Computed values

At the CHGNet 0.3.0 (machine-learned potential) level, AlB2-type TiB2 (P6/mmm) ([11-20] axis strained uniaxially by -0.75%) (remark: without LO-TO splitting) shows a highest optical phonon frequency at Γ of 725 1/cm.

At the r²SCAN level, Ba2SbBr (P4/mmm) (remark: without LO-TO splitting) shows a highest optical phonon frequency at Γ of 109 1/cm.

At the PET-OMat-S (machine-learned potential) level, Ag2SiSe3 (P21/c) (-1.2% uniaxial strain along [010]) (remark: without LO-TO splitting) shows a highest optical phonon frequency at Γ of 439 1/cm.

According to GGA-PBEsol, cubic Cu3N (remark: without LO-TO splitting) has a highest optical phonon frequency at Γ of 674 1/cm. As measured, Cu3N (cubic anti-ReO3, Pm-3m) has a highest zone-centre phonon of 629.1 cm⁻¹ (film, FTIR reflectivity and transmissivity).

At the GGA-PBEsol level, BaTa2F6 (P-31m) (keeping the BaV2F6 lattice) (remark: without LO-TO splitting) shows a highest optical phonon frequency at Γ of 441 1/cm.

According to GGA-PBEsol, Sc2AlN3 (C2/m) (remark: without LO-TO splitting) has a highest optical phonon frequency at Γ of 737 1/cm.

At the r²SCAN+D3(BJ)-ATM level, ScAlO3 (P21/m) (+3% (100) biaxial strain) (remark: without LO-TO splitting) shows a highest optical phonon frequency at Γ of 796 1/cm.

At the SevenNet-0+D3(BJ) (machine-learned potential) level, Hf2GeSiO8 (C2/m) (remark: without LO-TO splitting) shows a highest optical phonon frequency at Γ of 822 1/cm.

According to GGA-PBEsol, TaW2MoCo2 (Fmm2) (remark: without LO-TO splitting) has a highest optical phonon frequency at Γ of 355 1/cm.

At the r²SCAN level, La4Se3SCl4 (Pm) ((001) in-plane biaxial strain of +2.4%, no out-of-plane cell relaxation) (remark: without LO-TO splitting) shows a highest optical phonon frequency at Γ of 231 1/cm.

At the r²SCAN level, GaB3As3P (P3m1) (remark: without LO-TO splitting) shows a highest optical phonon frequency at Γ of 717 1/cm.

At the GGA-PBEsol level, MgHfCuZn (F-43m) (remark: without LO-TO splitting) shows a highest optical phonon frequency at Γ of 271 1/cm.